DFT results

crystal & space group & case & experiment & method & remark & computed bandgap [eV] \\
\hline
FrK2Hg3Sb2 & R-3m & - & - & GGA-PBEsol & - & 0.0 \\
VAu4 & C2/m & +1% biaxial strain in the (100) plane & - & HSE & - & 0.0 \\
cubic double perovskite Ba2ZnWO6 & - & - & - & RS-DDH & - & 4.8 \\
W2TiS5Te & Cm & - & - & HSE06+D3 & - & 0.8 \\
HfS2 & Pca21 & - & HfS2 (1T, CdI2-type, P-3m1): band gap 1.99 eV (300 K, optical absorption) & HSE & - & 2.0 \\
CdZnS2 & P-4m2 & +0.8% biaxial strain in the (110) plane & - & r²SCAN & - & 1.9 \\
CsRb2CdF5 & Immm & - & - & HSE & - & 6.2 \\
MnCr2TiSe6 & R3 & - & - & HSE & - & 0.5 \\
Ge4SeTe3 & Pm & P = 4 GPa & - & evGW0@r2SCAN & doubtful: the gap is so narrow that the bands may be crossed or inverted & 0.1 \\
V12PbAs3 & Fm-3 & - & - & r²SCAN & - & 0.0 \\
NbPtS4 & P2/m & - & - & MN12-SX & - & 0.0 \\
MgTiIrGa & F-43m & - & - & DFT-LDA & - & 1.0 \\
ZrTiTe4 & P2/m & biaxial ε∥ = +2.4%, (100) plane & - & HSEsol & - & 0.0 \\
Ba2TlNbO6 & I4/m & - & - & DD-r2SCANH & - & 4.1 \\
Y6In3O2 & I4/mmm & - & - & HSE & - & 0.0 \\
MoAu5 & Cmmm & - & - & BEEF-vdW & not the ground state & 0.0 \\
BaF2 & P63/mmc & at 16 GPa & BaF2 (Fm-3m) at ambient pressure: band gap 10.6 eV & TPSSh & - & 7.0 \\
HgPbF6 & P-3 & - & - & GGA-PBEsol & - & 0.0 \\
SnP2 & Pa-3 & - & - & HSEsol & - & 0.0 \\
Ta2TiGe3C6 & P3m1 & - & - & HISS & - & 0.0 \\
W3Pt2Ni & P4/mmm & - & - & HSE & - & 0.0 \\
Zn4SSe2Te & Pmm2 & P = 1 GPa & - & GGA-PBEsol & - & 1.0 \\
In5GaTe8 & I-4 & P = 1.5 GPa & - & r²SCAN & - & 0.0 \\
TiWS3Se & R3m & - & - & GFN1-xTB (tight binding) & doubtful: it relaxed to a cell whose proportions differ from the given one's by over 8% & 0.0 \\